Computed values

hybrid DFT (HSE06) run on ZrV2Ga4 (I4/mmm) (remark: doubtful: it includes the strain energy of another functional's geometry) finished: formation energy = -0.5 eV/atom
DFT (r2SCAN) run on β-PbO2 (P42/mnm, tetragonal), point defect Al_Pb, 1-in-8 replacement finished: substitution energy = -3.3 eV
DFT (r2SCAN) run on SrAgCu2 (R3m, rhombohedral), (11-20) facet, thickness t = 6.4 Å finished: DOS within ~0.2 eV of EF = 0.364 states/eV per atom
HSE06+D3 run on TiSe3 (P21/m, monoclinic) finished: mean nearest-neighbour (NN) separation for selenium = 2.395 angstrom
r²SCAN+rVV10 run on cubic BAs (F-43m), Au substituting for B, 1 in 27 (remark: doubtful) finished: net spin magnetisation per cell = 0.296 Bohr magnetons, maximum spin magnetic moment on a single atom = 0.031 Bohr magnetons
hybrid DFT (HSE06) run on NaCl-type InP, point defect Ni_In, 1-in-16 replacement finished: DOS within ~0.4 eV of EF = 0.318 states/eV per atom
DFT-PBEsol run on Y2Pt4InGa (P-3m1, trigonal), point defect Zn_Pt (next to 3 Ga, 4 Pt and 4 Y), 6.25% Zn-doped finished: DOS within ~0.4 eV of EF = 0.485 states/eV per atom
SG4 run on Mg2Ag3PdZn2 (Fmmm, orthorhombic) finished: B0 = 100 GPa
r²SCAN+SOC run on Pt2CuAl (P4/mmm), Ca substituting for Pt, 1 in 16 (remark: doubtful: it includes the strain energy of another functional's geometry) finished: substitution energy = 1.9 eV
r²SCAN-L run on LaScP (I4/mmm, tetragonal), point defect Zr_Sc, 10% Zr-doped finished: DOS within ~0.4 eV of EF = 1.164 states/eV per atom
hybrid DFT (HSE06) run on ZrMnZnCu3 (R3m) finished: computed E_gap = 0.0 eV
rMGGAC run on Ga4N2PSb (Amm2, orthorhombic) finished: DOS within ~0.4 eV of EF = 0.121 states/eV per atom
DFT (LDA) run on rhombohedral Bi2Te3 (R-3m), Se substituting for Te (6-fold site), 1 in 21 finished: substitution energy = -0.2 eV
DFT (r2SCAN) run on LaCuO3 (R-3c) finished: a-axis lattice constant = 5.489 angstrom, unit-cell parameter c = 13.17 angstrom; vs expt.: a = 5.499, c = 13.217 Å (diffraction)
r²SCAN+SOC run on Mg2Pd4AuBi (R-3m), (11-20) surface, 4.5 Å film finished: DOS within ~0.2 eV of EF = 0.469 states/eV per atom
MACE-MPA-0 (machine-learned potential) run on Sr3MnN3 (P63/m, hexagonal), (0001) facet, thickness t = 7.8 Å finished: surface energy σ = 0.5 J/m²